Simulation summary

crystal, space group, system, observed, method, remark, result
InGaSeTe, -, two-dimensional (2D) nanosheet, -, DFT (r2SCAN), -, computed smallest direct gap 2.309 eV
ZnGeN2, Pmc21, -, -, DFT (PBEsol), -, theoretical density 6.071 g/cm^3; avg. NN distance r_NN 1.911 Å
K2MnS2, No. 72, -, "ordered moment 2.279 μB (orthorhombic K2MnS2 type, single crystal, for Mn, 4 K, single-crystal neutron diffraction)", DFT (PBEsol), -, hole effective mass (harmonic mean over directions) 0.926 m₀; maximum local spin moment 4.058 Bohr magnetons
Ge3Hf3N8, R3, -, -, PET-OMat-S (machine-learned potential), -, B_0 147 GPa
InAl3N4, No. 156, uniaxial [0001] strain of -1.2%, -, DFT (PBEsol), -, volume 11.6 Å³/atom
TiTa, No. 65, -, -, DFT (PBEsol), -, D(E) averaged from about 0.2 eV below to about 0.2 eV above E_F 1.718 states/eV per atom; mean Fermi speed 3.671 10⁵ m/s
MnGeO3, No. 161, pressurized to 7.5 GPa, -, DFT (PBEsol), not the ground state, total magnetic moment per atom 1.00 Bohr magnetons per atom
Ba2LaNbO6, Fm-3m, -, -, PET-OMat-S (machine-learned potential), -, arithmetic mean of the Voigt and Reuss shear moduli 43.63 GPa; Young's modulus E in the Hill approximation 116.8 GPa; elastic tensor component C11 231.6 GPa; elastic tensor component C12 64.13 GPa; elastic tensor component C44 27.31 GPa; ν_H 0.338